Computed values

According to DFT (r2SCAN), SrTl2Sn [P4/mmm, no. 123] has a flat-surface solar absorptance of 20 %, a plasmonic figure of merit −ε′/ε″ at 532 nm of 1.46, a reflectance at 532 nm of 77 %, a visible light transmittance of a film 10 nm thick of 27 % and a difference in %R between polarizations (λ = 532 nm) of 3 points. According to r²SCAN+rVV10, elpasolite cesium lithium yttrium chloride has a mean atomic volume of 28.0 Å^3/atom. In experiments on it, the volume is 28.82 Å³/atom (diffraction).